{"formula": "Ta2Sn2S7Se", "sg": "P3m1", "case": "+0.75% uniaxial strain along [11-20]", "xc": "MVS", "mean density of states in a window of roughly ±0.4 eV centred on E_F [states/eV per atom]": 0.284}
{"formula": "Au2InSnBiSb", "sg": "P-4m2", "xc": "r2SCAN+SOC", "mean density of states in a window of roughly ±0.4 eV centred on E_F [states/eV per atom]": 0.408, "formation energy referenced to the P-4m2 phases of Au2InSn2Sb and Au2InBi2Sb [meV atom⁻¹]": -7.578}
{"formula": "RuZn2Pd", "sg": "Cmmm", "xc": "DFT (PBEsol)", "mean density of states in a window of roughly ±0.4 eV centred on E_F [states/eV per atom]": 0.809, "maximum zone-centre vibrational frequency of the computational cell [cm⁻¹]": 242.8}
{"formula": "face-centered cubic platinum", "xc": "HSE06 hybrid DFT", "mean density of states in a window of roughly ±0.4 eV centred on E_F [states/eV per atom]": 1.266}
{"formula": "HfTiNi3W", "sg": "R3m", "xc": "MS1", "mean density of states in a window of roughly ±0.4 eV centred on E_F [states/eV per atom]": 1.106, "formation energy referenced to the F-43m phases of HfTiNi4 and HfTiW4 [meV atom⁻¹]": 123.0}
{"formula": "LiCoNiGe", "sg": "F-43m", "xc": "OFR2", "mean density of states in a window of roughly ±0.4 eV centred on E_F [states/eV per atom]": 0.535}
{"formula": "IrRhPt10", "sg": "C2/m", "xc": "r2SCAN-L", "mean density of states in a window of roughly ±0.4 eV centred on E_F [states/eV per atom]": 1.566}
{"formula": "AuSeO3", "sg": "P21/m", "xc": "AM05", "mean density of states in a window of roughly ±0.4 eV centred on E_F [states/eV per atom]": 0.365}
{"formula": "4Hb-TaS2", "sg": "P63/mmc", "case": "+1% biaxial strain in the (0001) plane, other dimensions held", "xc": "HSE06+D3(BJ)", "mean density of states in a window of roughly ±0.4 eV centred on E_F [states/eV per atom]": 0.417, "E_strain [meV atom⁻¹]": 3.086, "average of the two in-plane principal stresses (tension taken as positive) [GPa]": 2.737}
{"formula": "Pt2ZnB", "sg": "Imma", "xc": "MS-PBEl", "mean density of states in a window of roughly ±0.4 eV centred on E_F [states/eV per atom]": 0.253}
{"formula": "inverse perovskite Ti3InN", "xc": "DFT (PBEsol)", "mean density of states in a window of roughly ±0.4 eV centred on E_F [states/eV per atom]": 1.101}
{"formula": "Y6Ge3Se2S", "sg": "C2/m", "xc": "r2SCAN meta-GGA", "mean density of states in a window of roughly ±0.4 eV centred on E_F [states/eV per atom]": 0.216}
{"formula": "Nb4Ni4SiGe3", "sg": "I4mm", "xc": "r2SCAN meta-GGA", "mean density of states in a window of roughly ±0.4 eV centred on E_F [states/eV per atom]": 0.694, "maximum zone-centre vibrational frequency of the computational cell [cm⁻¹]": 397.6, "formation energy referenced to the P4/nmm phases of NbNiSi and NbNiGe [meV atom⁻¹]": 1.016}
{"formula": "MoIr5", "sg": "P2/m", "xc": "WC", "mean density of states in a window of roughly ±0.4 eV centred on E_F [states/eV per atom]": 0.708}
{"formula": "VAu4", "sg": "C2/m", "xc": "r2SCAN meta-GGA", "mean density of states in a window of roughly ±0.4 eV centred on E_F [states/eV per atom]": 0.450, "maximum zone-centre vibrational frequency of the computational cell [cm⁻¹]": 195.8, "highest spin moment of any atom [μ_B]": 2.444, "experiment": "VAu4 (I4/m): ordered moment 1 μB (for V, pulsed-field magnetization)"}
{"formula": "Mg6Ti2NbPb3", "sg": "C2/m", "xc": "vdW-DF-C09", "mean density of states in a window of roughly ±0.4 eV centred on E_F [states/eV per atom]": 0.709}